vdW-DF-cx run on La-Os compound LaOs2 (space group P6_3/mmc) finished: ΔHf = -0.05 eV per atom
vdW-DF3-opt2 run on Pt-Hg compound PtHg2 (space group P4/mmm) finished: ΔHf = -0.03 eV per atom [measured: formation enthalpy -5.5 kcal/mol]
LDA run on monoclinic WO3 (space group P21/c) finished: ΔHf = -2.46 eV per atom [measured: formation enthalpy -842.7 kJ/mol (monoclinic, 298 K)]
HSE06 run on CaSnSiO5 (space group C2/c) finished: ΔHf = -2.59 eV per atom
vdW-DF3-opt2 run on ScAu (space group Pm-3m) finished: ΔHf = -0.85 eV per atom [measured: formation enthalpy -152 kJ/mol]
r2SCAN+D3 run on BaLa2In2Se7 (barium lanthanum indium selenide) (space group Pbam) finished: ΔHf = -1.73 eV per atom
HSEsol run on OsGe2 (space group C2/m) finished: ΔHf = -0.20 eV per atom
vdW-DF3-opt2 run on gahnite (Al2O4Zn) finished: ΔHf = -2.84 eV per atom [measured: formation enthalpy -2071.1 kJ/mol, or -3.0665 eV/atom (cubic, 298 K)]
LDA run on SmCrO3 (samarium chromium oxide) (space group Pnma) finished: ΔHf = -3.06 eV per atom
LAK run on rock-salt FK finished: ΔHf = -3.03 eV per atom [measured: formation enthalpy -568.6 kJ/mol (298 K)]
BLYP run on 2H-Se2W (remark: it relaxed far from the starting structure) finished: ΔHf = -0.51 eV per atom [measured: formation enthalpy -185.5 kJ/mol (powder, 298.15 K, fluorine combustion calorimetry)]
revPBE+D3 run on Cu3SbSe3 (space group Pnma) (remark: it relaxed far from the starting structure) finished: ΔHf = -0.06 eV per atom [measured: formation enthalpy -164 kJ/mol (298 K, EMF)]
r2SCAN+D3 run on CaMgSi (calcium magnesium silicide) (space group Pnma) finished: ΔHf = -0.53 eV per atom
rev-vdW-DF2 run on K2CuGa3Se6 (potassium copper gallium selenide) (space group C2/c) finished: ΔHf = -0.80 eV per atom
HSEsol run on rock-salt VO (space group Fm-3m) finished: ΔHf = -2.50 eV per atom [measured: formation enthalpy -431.8 kJ/mol (face-centred cubic, 298 K)]
BEEF-vdW, with its ensemble's spread run on Sc-Au compound ScAu2 (space group I4/mmm) finished: ΔHf = -0.77 eV per atom [measured: formation enthalpy -250.2 kJ/mol (high-temperature direct synthesis calorimetry)]